Benchmark for BeGeN2 (Pmc21)

### Band gap
| source | value | notes |
|---|---|---|
| TASK | 4.47 eV | calculated |
| DD-r2SCANH with spin-orbit coupling | 5.50 eV | calculated |
| DFT-HSE06 | 4.86 eV | calculated |
| HSEsol | 4.95 eV | calculated |
| an optimally tuned hybrid with spin-orbit coupling | 5.40 eV | calculated |
| evGW0 | 5.51 eV | calculated |
| DD-RSH-CAM with spin-orbit coupling | 5.47 eV | calculated |
| DFT-r2SCAN | 3.91 eV | calculated |
| r2SCAN+rVV10 | 3.91 eV | calculated |
| measured | 4.9 eV | powder, diffuse reflectance |